Simulation summary

We ran SevenNet-0 (machine-learned potential) on zinc-blende gallium arsenide (space group F-43m) (uniaxial strain ∥ [110]: +1%) and found that its average volume per atom is 23.9 Å^3/atom. Measurements on unstrained GaAs (F-43m) find a volume of 22.59 Å³/atom (diffraction).

When trigonal WCrN₂ (space group P3m1) is calculated with HSEsol, the magnetic moment per atom is 0.53 Bohr magnetons per atom.